* CoAl5Te3O18 [P321], (0001) surface, no spin: r2SCAN (remark: may be polar) E_surf 1.89 J/m^2
* AgScS2 [R-3m, rhombohedral]: HSE06 heat of formation -1.38 eV/atom
* NaNbO3 [Pmc21]: r2SCAN volume 11.9 Å³/atom; vs expt.: volume 12.28 Å³/atom (diffraction)
* MgMn4S5 [R-3m, rhombohedral]: r2SCAN bulk modulus 83 GPa
* BPH6 [R3, rhombohedral]: r2SCAN+rVV10 mass density 1.05 g/cm³, energy relative to the most stable decomposition products 36 meV/atom, atomization energy per atom 3.08 eV/atom
* PdPtSe3 [P2/c, monoclinic]: r2SCAN+rVV10 mass density 7.62 g/cm³, energy relative to the most stable decomposition products 171 meV/atom, atomization energy per atom 3.98 eV/atom, density of states at the Fermi level 0.24 per eV per atom
* Mg3HgSe4 [P-43m]: r2SCAN heat of formation -1.16 eV/atom
* delafossite CuScO2 [R-3m, rhombohedral], temperature: 300: Boltzmann equation in r2SCAN directionally averaged lattice thermal conductivity κ_L at room temperature from the r2SCAN phonon BTE 22.29 W/m-K, minimum principal component of κ_ph(300 K) from the BTE at the r²SCAN level 18.89 W/m-K, ratio of maximum to minimum directional lattice thermal conductivity at room temperature from the Boltzmann transport equation with the r2SCAN functional 1.54, average phonon linewidth-to-frequency ratio at room temperature from the Boltzmann transport equation with r2SCAN 1.62 %, coherence fraction κ_C/(κ_P + κ_C) at room temperature from r2SCAN BTE calculations 0.68 %
* BaPbV2O7 [Pc, monoclinic]: HSE06 theoretical energy gap 4.43 eV
* ScInN2 [P-6m2], temperature: 300, mass of: Sc, mass: 115.0: Boltzmann equation in r2SCAN, with Sc's mass set to 115 directionally averaged κ_L at room temperature from the r2SCAN phonon BTE with one element's mass altered 31.35 W/m-K, phonon thermal conductivity κ_ph in the highest-κ direction at room temperature, from the Boltzmann equation with r2SCAN and a modified mass for one element 39.04 W/m-K, r2SCAN BTE phonon thermal conductivity κ_ph in the direction of poorest heat conduction at room temperature, with one element assigned a different mass 27.51 W/m-K, lattice thermal conductivity anisotropy κ_max/κ_min at room temperature with one element's mass changed (BTE, r2SCAN) 1.42, direction-averaged κ_L at room temperature without isotope scattering (r2SCAN phonon BTE, modified atomic mass for one element) 31.39 W/m-K, average phonon linewidth-to-frequency ratio at room temperature from the r2SCAN Boltzmann transport equation with the mass of one element modified 1.87 %
* ordered CuBSe0.5S1.5 [C2, monoclinic]: r2SCAN (remark: without LO-TO splitting) top zone-centre optical mode 643 cm⁻¹
* scheelite-type SrMoO4 [I41/a, tetragonal]: HSE06 heat of formation -2.57 eV/atom; vs expt.: formation enthalpy -1549.3 kJ/mol (tetragonal, 298 K)